DFT (PBE) gives RbPbI2Br [P4/mmm, tetragonal] (under 3 GPa) a V/N of 42.7 Å³/atom.

PET-MAD-S 1.6 (machine-learned potential) predicts that CsCu3S2 [P-3m1, trigonal] (-3% strain applied along the [1-100] axis) has a V/N of 26.9 Å³/atom.

DFT (LDA) predicts that rock salt scandium monoantimonide (+2% strain applied along the [001] axis) has a V/N of 24.2 Å³/atom. In the lab, unstrained ScSb (Fm-3m) shows a volume of 24.87 Å³/atom (diffraction).

BLYP gives PbSiC2 [R3m, rhombohedral] a V/N of 15.3 Å³/atom.

PBE+D3(BJ) gives KF [Fm-3m] (+2.4% biaxial strain in the (111) plane) a V/N of 19.5 Å³/atom. When unstrained KF (Fm-3m) is measured, the volume is 19.11 Å³/atom (diffraction).

MACE-MPA-0 (machine-learned potential) predicts that Nb2TaRe [P2/m, monoclinic] has a V/N of 17.2 Å³/atom.

optB88-vdW predicts that SnBiBr [P3m1, trigonal] has a V/N of 34.6 Å³/atom.

SevenNet-0 (machine-learned potential) gives ordered GaP0.5Sb0.5 [P3m1, trigonal] (+2% (0001) biaxial strain) a V/N of 25.6 Å³/atom.

PET-OMAD-S (machine-learned potential) gives zinc-blende AlP [F-43m] a V/N of 20.5 Å³/atom.

DFT (PBEsol) predicts that β-tritin tetranitride has a V/N of 16.6 Å³/atom.

PET-OMat-S+D3(BJ) (machine-learned potential) predicts that LaLuAl2O6 [P-3m1, trigonal] (under 3 GPa) has a V/N of 12.1 Å³/atom.

DFT (r2SCAN) gives KCu2TaSe4 [Ama2] a V/N of 26.3 Å³/atom. In experiments on it, the volume is 25.52 Å³/atom (diffraction).